DFT results

BaAl2O4 (I41/a)
functional: HISS+SOC
calculated bandgap energy: 5.0 eV
experiment: BaAl2O4 (P63): band gap = 5.8 eV (approximate)

Cd2Zn3S3Te2 (R3m)
functional: PBEsol+D3(BJ)
calculated bandgap energy: 0.0 eV

ordered Zn2Se0.5S0.5Po (I-4), ε_[110] = +3%, uniaxial
functional: r2SCAN+SOC
calculated bandgap energy: 0.4 eV

AlB2PAs2 (Imm2), under 10 GPa pressure
functional: SCAN
calculated bandgap energy: 0.7 eV

RhSi (P21/c)
functional: HSE06
calculated bandgap energy: 0.0 eV

TaAuF6 (P42/mcm)
functional: HISS+SOC
calculated bandgap energy: 4.1 eV

ordered SnSe0.75Te0.25 (R-3m), +0.75% biaxial strain parallel to (0001)
functional: HISS
calculated bandgap energy: 0.0 eV

ordered SrSiAs0.5P1.5 (C2)
functional: HSE06
calculated bandgap energy: 1.9 eV

ordered ZrHfSi0.25Ge0.75 (I4mm), with the lattice vectors of Zr4Ti4SiGe3
functional: r2SCAN+SOC
calculated bandgap energy: 0.0 eV

ZrTlLiF6 (P312), +3% biaxial strain parallel to (0001)
functional: PBEsol0
calculated bandgap energy: 7.7 eV

Sn2PbSTe2 (Cm)
functional: HSE06
calculated bandgap energy: 0.2 eV

RhPtNi2Cu4 (Fmm2)
functional: r2SCAN-L
calculated bandgap energy: 0.0 eV

GaB3Sb2As2 (Cm), ε_[010] = +1%, uniaxial
functional: r²SCAN
remark: doubtful: the gap is so narrow that the bands may be crossed or inverted
calculated bandgap energy: 0.1 eV

BeNa2GeSe3S (P1), (001) biaxial strain, ε∥ = +1.5%, ε⊥ = 0
functional: DD-RSH-CAM
calculated bandgap energy: 3.7 eV

RbTlCu2I4 (I222)
functional: GW (G₀W₀@r2SCAN)
calculated bandgap energy: 3.8 eV

wurtzite ZnTe (P63mc), +1.12% shear strain between [0001] and [1-100]
functional: GW (G₀W₀@r2SCAN)
calculated bandgap energy: 2.5 eV
experiment: ZnTe (P63mc): band gap = 2.3 eV (nanostructure, micro-photoluminescence of single nanowires at room temperature)

ZrCdAg2S4 (I-42m), -1% biaxial strain parallel to (100)
functional: DD-r2SCANH
calculated bandgap energy: 2.7 eV

BiAlCdTe (R3m)
functional: M08-HX
calculated bandgap energy: 2.6 eV

ordered Zr0.25Ti0.5Hf0.25O2 (Cmmm), with the lattice vectors of ZrTi2GeO8
functional: PBEsol0
calculated bandgap energy: 4.7 eV

PtLa2Ge3 (Imm2)
functional: HSE06
calculated bandgap energy: 0.0 eV

Hf4CO3 (P4/mmm)
functional: HISS
calculated bandgap energy: 0.0 eV

Ba2Zn2SiPb (Amm2)
functional: PBEsol
calculated bandgap energy: 0.0 eV

CoCaAgH6 (F-43m)
functional: HSE06
calculated bandgap energy: 3.5 eV

Rb2PdF5 (P4/mmm), +1.2% biaxial strain in the (100) plane
functional: HSE06
calculated bandgap energy: 0.0 eV

InAl4N5 (Imm2), -3% biaxial strain in the (001) plane
functional: r²SCAN
calculated bandgap energy: 2.7 eV
experiment: Al0.8In0.2N (alloy, P63mc): band gap = 4.44 eV (film, in the basal plane, 300 K, spectroscopic ellipsometry)

AlKCs2H6 (Fm-3m)
functional: HSE06
calculated bandgap energy: 3.9 eV

ordered Mg0.5Zn0.5Au (P4/mmm)
functional: HISS+SOC
calculated bandgap energy: 0.0 eV

Nb2CSb MAX phase
functional: SCAN
calculated bandgap energy: 0.0 eV

NaRb2P (P63/mmc), -1.5% biaxial strain parallel to (0001)
functional: HSE06
calculated bandgap energy: 0.8 eV

AlMoV2 (P42/mmc)
functional: HSE06
calculated bandgap energy: 0.0 eV

RuBiK2O6 (Fm-3m)
functional: PBEsol+SOC
calculated bandgap energy: 0.0 eV

Cu2InGaSe2S2 (Fmm2)
functional: M08-HX
calculated bandgap energy: 3.7 eV
experiment: Cu2InGaSe2S2 (alloy, I-42d): band gap = 1.56 eV (nanostructure, 295 K, optical absorption)